InTaO4 (Cmmm); PBEsol; heat of formation: -2.40 eV atom⁻¹
Au2PbPAs (Amm2); PBE; computed energy band gap: 0.00 eV
ordered MnS0.5Te0.5 (P-6m2), +2.4% shear strain between [11-20] and [0001]; PBE; ⟨dNN⟩: 2.605 Å; minimum distance from Te to its nearest neighbors: 2.816 Å; distance from tellurium to the furthest atom in its first coordination sphere: 2.824 Å
CsGeI2Br (P4/mmm); r2SCAN+D3(BJ); conduction-band effective mass: 0.08 m_e
Y2Sc3In2N7 (Imm2); PW91 (remark: doubtful: it includes the strain energy of another functional's geometry); heat of formation: -1.22 eV atom⁻¹
Rb3CrO3 (P213); PBE+U; average volume per atom: 25.2 Å3/atom
hexagonal BN, +2% biaxial strain in the (0001) plane, other dimensions held; GW (G0W0 from PBE); computed min. direct gap: 4.872 eV [observed: BN (hexagonal (h-BN), P63/mmc): smallest direct gap 6.4 eV (film, 300 K, photocurrent spectroscopy)]
SnCdS2 (P4/mmm), +3% uniaxial strain along [100]; PBEsol; density of states N(E) averaged over approximately EF ± 0.2 eV: 0.184 states/eV per atom; mean Fermi velocity ⟨vF⟩: 6.741 10⁵ m/s; energy difference ΔE with respect to the unstrained lattice: 3.283 meV/atom; uniaxial stress (tension positive): 1.748 GPa
SnSi5C4Ge2 (P3m1), +3% biaxial strain in the (10-10) plane; PBE+D3(BJ); density of states N(E) averaged over approximately EF ± 0.4 eV: 0.209 states/eV per atom
In3BN4 (Pm); PET-OMAD-S (machine-learned potential); softest optical mode frequency at q = 0 (negative if unstable): -443.3 cm-1
HfSnS4 (Cmmm); PET-OMat-S (machine-learned potential); average volume per atom: 23.4 Å3/atom
Li2PbSrH6 (P4/mmm); PBEsol; softest optical mode frequency at q = 0 (negative if unstable): -191.9 cm-1